DFT results

compound & space group & case & functional & remark & result & measured \\
\hline
gallium sulfide (GaS) & No. 160 & - & PBE+D3(BJ) & without LO-TO splitting & highest optical phonon frequency at Γ 359 1/cm & GaS (3-layer polytype, R3m): highest zone-centre phonon = 358.7 cm⁻¹ (nanostructure, Raman) \\
bismuth tantalum carbide (BiTaC$_{2}$) & No. 186 & - & r2SCAN+rVV10 & - & electron band mass 0.52 m0 & - \\
lead cadmium selenide (PbCdSe$_{2}$) & No. 156 & - & DFT-r2SCAN & - & average volume per atom 33.7 A^3/atom & - \\
Lu$_{2}$Pd$_{2}$Sn intermetallic & No. 127 & - & PET-OMat-S (machine-learned potential) & - & compression modulus 91 GPa & - \\
lutetium indium gallium oxide (LuIn$_{2}$GaO$_{6}$) & No. 146 & - & PET-MAD-S 1.6 (machine-learned potential) & - & average volume per atom 12.0 A^3/atom & - \\
Cs$_{2}$TiCl$_{3}$Br$_{3}$ & No. 160 & P = 1.5 GPa & DFT-HSE06 & - & calculated E$_{g}$ (direct) 2.784 eV & - \\
SnPbCd$_{2}$Zn$_{4}$Te$_{8}$ & No. 6 & biaxially strained by +2.4% in the (010) plane & DFT-r2SCAN & - & lattice constant a 9.071 Å; cell length b 4.371 Å; cell parameter along the c axis 13.76 Å; ρ 5.639 g/cc; average distance from each atom to its closest neighbor 2.739 Å; shortest center-to-vertex distance in the Te coordination polyhedron 2.638 Å & - \\
wurtzite InN & - & +2.4% strain along [0001], no Poisson relaxation & SevenNet-0 (machine-learned potential) & - & total energy per atom referenced to zero strain 5.365 meV per atom; uniaxial stress (tension positive) 4.446 GPa & - \\